Computed values

| crystal | symmetry | case | theory | remark | result | experiment |
|---|---|---|---|---|---|---|
| SnAl2 | Immm, no. 71 | +1.6% biaxial strain in the (010) plane | PET-OMAD-S (machine-learned potential) | - | total energy per atom referenced to zero strain 2.416 meV per atom; mean in-plane stress (negative in compression) 1.149 GPa | - |
| ordered PbHf0.5Ti0.5O3 | P4/mmm, no. 123 | - | r2SCAN | doubtful | effective mass of electrons 0.82 m0 | - |
| Sn2Zn5S6Se | R3m | - | PBE | doubtful: the gap is so narrow that the bands may be inverted | directional harmonic mean hole mass ⟨1/m_h*⟩⁻¹ 0.520 m0 | - |
| ordered Ge1.5Si1.5N4 | Imm2, no. 44 | +2.25% uniaxial strain along [100] | PBEsol+D3 | - | calculated band-gap energy 1.9 eV | - |
| LiNi3Cu3Sn | Amm2, no. 38 | -0.8% biaxial strain in the (100) plane | LDA | - | calculated band-gap energy 0.0 eV | - |
| K3BrI2 | P4/mmm, no. 123 | - | LDA | - | wavenumber of the lowest-lying optical phonon at the Brillouin zone centre (negative if imaginary) 30.48 1/cm | - |
| Au | - | - | PBE | - | volume 18 Å^3/atom | volume = 16.96 Å³/atom (diffraction) |
| ordered NbW0.5Mo0.5 | P2/m, no. 10 | - | LDA | without LO-TO splitting | top zone-centre optical mode 268 1/cm | - |
| wurtzite GaSb | P63mc | - | PBEsol | - | bulk modulus 50 GPa | GaSb (zincblende, F-43m): bulk modulus = 56.35 GPa (single crystal, 300 K) |
| rhombohedral Ba2BiSbO6 | - | - | PBE | - | calculated band-gap energy 1.8 eV | - |
| InSb3Se2Te4 | Cm | on the lattice of BiSb3Se2Te4 | PBE+D3(BJ) | - | mean nearest-neighbour distance 2.943 Å; mean bond length between the In site and its 6 nearest neighbours 3.003 Å | - |
| Cs2ClBr | P4/mmm | +3.6% biaxial strain in the (001) plane, other dimensions held | PBE+D3(BJ) | - | wavenumber of the lowest-lying optical phonon at the Brillouin zone centre (negative if imaginary) 26.34 1/cm | - |
| ilmenite-type NiTiO3 | - | -1.2% uniaxial strain along [1-100] | PBE | - | mean transverse normal strain 0.404 % | - |
| Y3Sc2AlN6 | P3m1, no. 156 | P3m1 order with 7% unlike pairs | PBEsol | doubtful: it includes the strain energy of another functional's geometry | energy relative to the P3m1 ordering with 29% unlike pairs 13.24 meV per atom | - |
| Na6GeS | P-6m2 | at 4 GPa | LDA | - | electronic density of states near the Fermi level (within about 0.2 eV) 0.257 states/eV per atom | - |
| Mg2CdPI2Cl | P4/mmm, no. 123 | - | PBE | - | electronic density of states near the Fermi level (within about 0.2 eV) 0.099 states/eV per atom; G_VRH 23.19 GPa; VRH-averaged elastic modulus E 58.71 GPa; elastic modulus C11 80.05 GPa; elastic modulus C12 28.94 GPa; elastic modulus C13 21.18 GPa | - |
| Hg4SnSe4Te | R3m, no. 160 | - | vdW-DF-C09 | - | volume 25 Å^3/atom | - |
| Hf2Zr2CN3 | R-3m, no. 166 | - | PBEsol | - | heat of formation -1.8 eV/atom | - |
| wurtzite AlAs | P63mc | -3% biaxial strain in the (10-10) plane | AM05 | - | total energy per atom referenced to zero strain 19.13 meV per atom; mean in-plane stress (negative in compression) -4.498 GPa | - |
| MoO3 | Cmcm, no. 63 | - | rev-vdW-DF2 | - | density 4.695 g/cm3; mean nearest-neighbour distance 1.802 Å; a 3.768 Å; b lattice parameter 14.43 Å; c lattice constant 3.747 Å; shortest interatomic distance involving Mo 1.679 Å | MoO3 (Pnma): density = 4.7 g/cm³ (given as relative density) |
| Sr3CdF8 | Pm-3m, no. 221 | - | PET-MAD-S 1.6 (machine-learned potential) | - | G_VRH 31.62 GPa; VRH-averaged elastic modulus E 83.92 GPa; elastic modulus C11 135.7 GPa; elastic modulus C12 53.49 GPa; elastic modulus C44 26.50 GPa; ν (Hill average) 0.327 | - |
| InGaSe3 | P6_3/mmc, no. 194 | - | MACE-MPA-0 (machine-learned potential) | - | G_VRH 10.19 GPa; VRH-averaged elastic modulus E 28.75 GPa; elastic modulus C11 70.52 GPa; elastic modulus C12 65.67 GPa; elastic modulus C13 30.79 GPa; elastic modulus C33 90.37 GPa | - |
| Pb2SSe | - | sheet | LDA | - | ionization potential 4.5 eV | - |
| wurtzite BeO | P6_3mc, no. 186 | +2.25% shear strain between [0001] and [11-20] | HSE06 | - | calculated band-gap energy 9.5 eV | unstrained BeO (P63mc): band gap = 10.5 eV (300 K, average over anisotropy) |